Calculated properties

Q: What does PET-OMat-S (machine-learned potential) give for TiV2Ir (space group P4_2/mmc, #131)?
A: The bulk modulus B0 is 212 GPa.

Task: estimate the LDA result for rutile SnO2 (space group P4_2/mnm, #136).
Answer: average volume per atom 11.7 Å3/atom
In the lab, it shows a volume of 11.91 Å³/atom (diffraction).